First-principles data

HfO2 (space group P42/nmc, #137) was studied in LDA (VWN), where its calculated band gap Eg equals 4.47 eV. Measurements on HfO2 (monoclinic, P21/c) find a band gap of 5.54 eV (single crystal, optical measurement quoted from earlier work).
Within HSEsol, a 2D form of Bi5SbTe9 is found to have a calculated band gap Eg of 1.23 eV.
Within PBE, Li2CuAlAs2 (space group R3m, #160) (at 10 GPa) is found to have a calculated band gap Eg of 0.00 eV.
GeSi3 (space group P-6m2, #187) ((11-20) biaxial strain, ε = -0.75%) was studied in HSE06, where its calculated band gap Eg equals 0.76 eV.
TaSbO5 (space group Pm, #6) (biaxially strained by -4.5% in the (001) plane, cell otherwise fixed) was studied in PBE, where its calculated band gap Eg equals 1.62 eV.
Within HSE06@PBE, In3GaP3As (space group Imm2, #44) (Imm2-ordered, unlike-pair fraction 50%) is found to have a calculated band gap Eg of 0.97 eV.
Within PBE, YbScSi2 (space group Amm2, #38) ((100) biaxial strain, ε = +1.5%) (remark: 4f levels left out) is found to have a calculated band gap Eg of 0.00 eV.
rutile PtO2 (space group P42/mnm) was studied in rSCAN, where its calculated band gap Eg equals 0.00 eV. As measured, PtO2 (P-3m1) has a band gap of 1.3 eV (film, optical).
Within TPSS, CuSnO3 (space group R-3, #148) (remark: not the ground state) is found to have a calculated band gap Eg of 0.00 eV.
Cu2BrI (space group R3m, #160) was studied in r2SCAN+rVV10, where its calculated band gap Eg equals 1.01 eV.
SrCdF4 (space group R-3m, #166) was studied in HSE06@PBE, where its calculated band gap Eg equals 6.25 eV.
Within PBEsol, Ag2InSn (space group P3m1, #156) ((0001) biaxial strain, ε = +2%) is found to have a calculated band gap Eg of 0.00 eV.